Simulation summary

formula  symmetry  system  measured  functional  remark  result
Sr2MgZn  R3m  -  -  SevenNet-0 (machine-learned potential)  -  Hill-averaged shear modulus G_H 9.00 GPa; E_Hill 24.03 GPa; elastic constant C11 46.22 GPa; elastic constant C12 25.19 GPa; elastic constant C13 16.82 GPa; elastic constant C33 24.50 GPa
Sn4PtS2Se8  P3m1  neutral Se vacancy (site 7 of 8), 45-atom cell, from the pure elements  -  HSE06  doubtful: it includes the strain energy of another functional's geometry  ΔE_f 1.21 eV
Pt4SSe6Te  Cm  -  -  r2SCAN+rVV10  -  unit-cell parameter a 21.94 Å; unit-cell parameter b 3.751 Å; c lattice constant 6.491 Å
Zr5Ga3  I4/mcm  -  -  N12  -  DOS within ~0.4 eV of E_F 1.060 states/eV per atom
Ti3Cu3O  Fd-3m  -  -  PBEsol  -  DOS within ~0.4 eV of E_F 0.887 states/eV per atom
Ga2GeO5  Pnnm  Fe(Ge) defect, 1/4 substitution  -  r2SCAN  -  total magnetic moment per cell 4 μB; largest on-site spin moment 3.078 μB
Hf4Zr2CN5  C2/m  (010) face, 9.6 Å slab  -  SOGGA  -  DOS within ~0.2 eV of E_F 0.383 states/eV per atom
DyTiGe  -  (001) film, thickness ~8 Å, Sc replacing the outermost Dy atoms  -  PBEsol+SOC  -  net magnetic moment μ 0.05 μB per atom
NbRu2Al  Fm-3m  Au(Nb) defect, 1/8 substitution  -  LDA  -  DOS within ~0.4 eV of E_F 0.303 states/eV per atom
Ti3NbN  Pm-3m  neutral Nb(i) defect, vs. pure elements, 35 atoms/cell  -  r2SCAN  -  ΔE_f 5.02 eV
RbO4Br  Pnma  (100) face, 14.1 Å slab  -  N12-SX  -  valence band maximum below the vacuum level 8.26 eV
Sc7NiI12  R-3  neutral I(i) defect, 40-atom supercell  -  B1WC  -  total magnetic moment per cell 1 μB; largest on-site spin moment 0.540 μB
Ca6HfO8  Fm-3m  -  -  MACE-MPA-0 (machine-learned potential)  -  ΔH_f -3.25 eV atom⁻¹
Ag7Cu3  P4mm  (110) face, 8.0 Å slab  -  r2SCAN  -  surface energy σ 1.12 J m⁻²
InGa4PAs4  R3m  -  -  PET-OMat-S+D3(BJ) (machine-learned potential)  -  Hill-averaged shear modulus G_H 34.98 GPa; E_Hill 89.03 GPa; elastic constant C11 116.7 GPa; elastic constant C12 41.20 GPa; elastic constant C13 34.61 GPa; elastic constant C33 133.6 GPa
Mo2N3  Cm  (010) face, 17.1 Å slab  -  r2SCAN  doubtful  E_vac − E_F 4.10 eV
La6RhCo  R-3  Ni(Rh) defect, 1/4 substitution  -  r2SCAN+rVV10  doubtful: this method may have relaxed the cell to another structure than the given one  DOS within ~0.4 eV of E_F 1.041 states/eV per atom
Al6C3N2  R-3m  Re(Al) defect (next to 1 N), 1/24 substitution  -  r2SCAN  doubtful  total magnetic moment per cell 0.403 μB
W3Se2S3Te  Cm  -  -  vdW-DF  -  theoretical band gap 0.98 eV
Y2Ir4CuP3  P-4m2  neutral Vac(Cu) defect, 40-atom supercell  -  r2SCAN  -  avg. 1NN radial relaxation around the defect (+ outward, − inward) -0.144 Å; maximum change in position of a host atom 0.145 Å
Nb4WSi3  I4/mcm  -  -  SCAN+rVV10  doubtful: it includes the strain energy of another functional's geometry  ΔH_f -0.60 eV atom⁻¹
Sr2SnI6  C2/m  sheet, N = 2 layers  -  LDA  -  directionally averaged hole effective mass (harmonic mean) 1.228 m_e
WCuAl  P3_112  (0001) face, 4.2 Å slab  -  PET-MAD-S 1.6 (machine-learned potential)  -  surface energy σ 1.66 J m⁻²
Ba2CaS3  Immm  (001) surface, 13.0 Å film  -  PBEsol  -  surface energy σ 0.66 J m⁻²
tetracalcium trialuminate  I-43m  Sb(Ca) defect, 1/8 substitution  -  PBEsol  -  total magnetic moment per cell 1 μB; largest on-site spin moment 0.217 μB
VMoNbS6  Cm  sheet, 1L  -  r2SCAN  -  electron affinity (EA) 5.93 eV
strontium orthostannate  P4_2/ncm  -  Sr2SnO4 (Cmce): optical gap = 4.6 eV (roughly, at an unstated temperature, by optical absorption)  WC  -  theoretical largest energy gap near the Fermi level 2.578 eV; theoretical energy of the lowest unoccupied state relative to the highest occupied state 2.578 eV
CsLa2CuSe4  Cmcm  neutral La vacancy, 32-atom cell  -  r2SCAN  -  avg. 1NN radial relaxation around the defect (+ outward, − inward) 0.054 Å; maximum change in position of a host atom 0.270 Å
AuAg4  I4/m  (110) face, 9.1 Å slab  -  r2SCAN  -  DOS within ~0.2 eV of E_F 0.299 states/eV per atom
HfTiGe2O8  Cm  neutral Ge vacancy (site 1 of 2), 36-atom cell  -  r2SCAN+rVV10  -  theoretical energy of the lowest unoccupied state relative to the highest occupied state 0.826 eV
AgCu4  I4/mmm  Ni substituting for Cu (next to 12 Cu), 1 in 20  -  MACE-MPA-0 (machine-learned potential)  -  substitutional energy 0.05 eV
TiAl3-type Pd3In  I4/mmm  Pb(In) defect, 1/8 substitution  -  PET-MAD-S 1.6 (machine-learned potential)  -  substitutional energy 0.78 eV